Simulation summary

* tetragonal lead titanate, -1.2% [100] uniaxial strain: PBEsol volume per atom 12.8 Å³ per atom [lab value: unstrained PbTiO3 (P4mm): volume 12.63 Å³/atom (diffraction)]
* NbCuZn (space group Cmcm): r2SCAN volume per atom 14.4 Å³ per atom
* Fe$_3$MoSi$_2$ (space group P4/mmm): PBEsol near-Fermi-level density of states (DOS, window half-width ≈ 0.2 eV) 0.570 states/eV per atom, polycrystalline shear modulus in the Voigt-Reuss-Hill approximation 150.7 GPa, Young's modulus (Voigt–Reuss–Hill average) 382.9 GPa, C$_{11}$ 494.2 GPa, C$_{12}$ 141.2 GPa, C$_{13}$ 200.9 GPa
* LuAcNa$_2$S$_4$ (space group P2/m): HSE06 volume per atom 24.7 Å³ per atom
* ZrLuSbO$_6$ (space group P312): PBEsol static dielectric constant 18.2
* CdMgS2 (space group Pmn21): PBEsol static dielectric constant 8.0
* PbSnMgTe$_3$ (space group Imm2): r2SCANh theoretical band gap 0.62 eV
* ordered Ta$_{0.5}$Nb$_{0.5}$As$_{1.25}$P$_{0.75}$ (space group P1): GAM volume per atom 16.9 Å³ per atom